DFT results

PBEsol predicts that AlCd2LiS4 (space group I-42m) (remark: without LO-TO splitting) has a maximum zone-center phonon frequency (no LO-TO splitting) of 430 1/cm.

PET-MAD-S 1.6+D3(BJ) (machine-learned potential) gives LaAt3 (space group Cmcm) (remark: without LO-TO splitting) a maximum zone-center phonon frequency (no LO-TO splitting) of 127 1/cm.

PBEsol gives Cr2Se3 (space group R-3c) (remark: without LO-TO splitting) a maximum zone-center phonon frequency (no LO-TO splitting) of 275 1/cm.

MACE-MPA-0 (machine-learned potential) gives ordered BaZr0.5Ti0.5N2 (space group P4mm) (+2.4% biaxial strain in (001), no Poisson relaxation) (remark: without LO-TO splitting) a maximum zone-center phonon frequency (no LO-TO splitting) of 729 1/cm.

PET-OMAD-S+D3(BJ) (machine-learned potential) gives Bi4MgO8 (space group P-1) (under biaxial strain of -1% in the (001) plane) (remark: without LO-TO splitting) a maximum zone-center phonon frequency (no LO-TO splitting) of 557 1/cm.

PBEsol predicts that BiBaRb (space group P4/nmm) (remark: without LO-TO splitting) has a maximum zone-center phonon frequency (no LO-TO splitting) of 92 1/cm.

MACE-MPA-0 (machine-learned potential) gives In4P3Bi (space group P-43m) (in the In4As3Bi lattice) (remark: without LO-TO splitting) a maximum zone-center phonon frequency (no LO-TO splitting) of 238 1/cm.

r2SCAN predicts that Hg2GeTe4 (space group I-4) (+1.12% [001]/[100] shear strain) (remark: without LO-TO splitting) has a maximum zone-center phonon frequency (no LO-TO splitting) of 229 1/cm.

HSE06+D3(BJ) gives Hf2SnS2Se4 (space group C2) (remark: without LO-TO splitting) a maximum zone-center phonon frequency (no LO-TO splitting) of 309 1/cm.

r2SCAN gives PdAuAgIn2 (space group P3m1) (on the lattice of NiAuAgIn2) (remark: without LO-TO splitting) a maximum zone-center phonon frequency (no LO-TO splitting) of 193 1/cm.

GFN1-xTB (tight binding) predicts that Sn5Si2C (space group P3m1) (P = 8 GPa) (remark: without LO-TO splitting) has a maximum zone-center phonon frequency (no LO-TO splitting) of 773 1/cm.

BEEF-vdW predicts that manganese aluminum (space group P4/mmm) (remark: without LO-TO splitting) has a maximum zone-center phonon frequency (no LO-TO splitting) of 341 1/cm.

PBEsol gives MgZnCuInS4 (space group I-4) (remark: without LO-TO splitting) a maximum zone-center phonon frequency (no LO-TO splitting) of 350 1/cm.

r2SCAN gives Ba2FeH6 (space group Fm-3m) (remark: without LO-TO splitting) a maximum zone-center phonon frequency (no LO-TO splitting) of 1569 1/cm.

r2SCAN+D3(BJ) predicts that 2H-NbS2 (space group P63/mmc) (+2.25% shear strain between [1-100] and [0001]) (remark: without LO-TO splitting) has a maximum zone-center phonon frequency (no LO-TO splitting) of 409 1/cm. Experimentally, unstrained NbS2 (3-layer polytype, R3m) has a highest zone-centre phonon of 450 cm⁻¹ (Raman spectroscopy).

r2SCAN gives In2AgPSe2 (space group I-4m2) (under biaxial strain of +0.5% in the (001) plane) (remark: without LO-TO splitting) a maximum zone-center phonon frequency (no LO-TO splitting) of 310 1/cm.

r2SCAN+D3(BJ) predicts that Cd4Cl3FAt4 (space group I-42m) (remark: without LO-TO splitting) has a maximum zone-center phonon frequency (no LO-TO splitting) of 304 1/cm.

r2SCAN predicts that Rh2SrAs2 (space group I4/mmm) (remark: without LO-TO splitting) has a maximum zone-center phonon frequency (no LO-TO splitting) of 243 1/cm.

r2SCAN predicts that PtRu2Nb (space group P4/mmm) (+3.38% [100]/[001] shear strain) (remark: without LO-TO splitting) has a maximum zone-center phonon frequency (no LO-TO splitting) of 224 1/cm.

PBEsol predicts that Sn2PbZnP3Sb (space group P1) (under biaxial strain of -0.5% in the (100) plane) (remark: without LO-TO splitting) has a maximum zone-center phonon frequency (no LO-TO splitting) of 331 1/cm.

r2SCAN+D3(BJ) predicts that 4H-tin(IV) sulfide (P = 2 GPa) (remark: without LO-TO splitting) has a maximum zone-center phonon frequency (no LO-TO splitting) of 372 1/cm. As measured, SnS2 (P-3m1) at ambient pressure has a highest zone-centre phonon of 339 cm⁻¹ (single crystal, room-temperature far-infrared reflectivity).

r2SCAN gives Ba3AlO4F (space group I4/mcm) (remark: without LO-TO splitting) a maximum zone-center phonon frequency (no LO-TO splitting) of 701 1/cm.

r2SCAN gives silver tetrathiophosphate (space group Pmn21) (+1.5% biaxial strain in (001), no Poisson relaxation) (remark: without LO-TO splitting) a maximum zone-center phonon frequency (no LO-TO splitting) of 521 1/cm.

PET-MAD-S 1.6 (machine-learned potential) gives AuZrSrLi (space group F-43m) (remark: without LO-TO splitting) a maximum zone-center phonon frequency (no LO-TO splitting) of 297 1/cm.